When In3PAs2 (P3m1) is calculated with LDA, the atomic volume is 26.7 Å3/atom. We ran PBEsol on A15 SnTa₃ and found that its atomic volume is 18.2 Å3/atom. Measurements on it find a volume of 18.36 Å³/atom (diffraction). We ran GW (G0W0 from PBE) on cubic LaAlO3 (Pm-3m) (-0.75% biaxial strain in the (001) plane) and found that its calculated band gap is 4.65 eV. In experiments on unstrained LaAlO3 (perovskite), the band gap is 5.6 eV (d-state bandgap). We ran PBE on ordered Sn₀.₂Si₀.₈C (R3m) (+2.25% [1-100]/[0001] shear strain) and found that its average nearest-neighbour interatomic distance is 1.911 angstrom, its smallest first-neighbour distance of tin is 2.059 angstrom and its longest Sn–X distance (X = first-shell neighbor) is 2.215 angstrom.